First-principles data

Calculations on La2OSeF2 in P63/m with DFT-r2SCAN yield a total (electronic + ionic) dielectric constant of 15.5.
With DFT-r2SCAN, we obtain for Sr2Sn in Pnma a total (electronic + ionic) dielectric constant of 23.7.
Calculations on CaMn2P2 in I4/mmm with r2SCAN+U and HSE06 yield a total (electronic + ionic) dielectric constant of 46.8.
With DFT-r2SCAN, we obtain for CaTi4(PO4)6 in R-3 a total (electronic + ionic) dielectric constant of 14.5.
Calculations on FeSi4P4 in P1 with DFT-r2SCAN yield a total (electronic + ionic) dielectric constant of 18.0.
Calculations on Cu3(PO4)2 in P-1 with r2SCAN and HSE06 yield a total (electronic + ionic) dielectric constant of 7.5. Experimentally, it has a static permittivity of 7.33 (polycrystal, microwave measurement at 10.18 GHz).
With DFT-r2SCAN, we obtain for BaCa2In6O12 in P-6 a total (electronic + ionic) dielectric constant of 15.9.
With DFT-r2SCAN, we obtain for SrAg2SiSe2S2 in C2 a total (electronic + ionic) dielectric constant of 13.5.
With r2SCAN+U and HSE06, we obtain for MnIn2F8 in C2/m a total (electronic + ionic) dielectric constant of 7.4.
Calculations on CoAuO2 in R-3m with r2SCAN+U yield a total (electronic + ionic) dielectric constant of 14.5.
Calculations on MgBeTe2 in I-42d with r2SCAN and r2SCAN+rVV10 yield a total (electronic + ionic) dielectric constant of 8.1.
With DFT-r2SCAN, we obtain for Na3Th(PO4)(P2O7) in P-1 a total (electronic + ionic) dielectric constant of 11.2.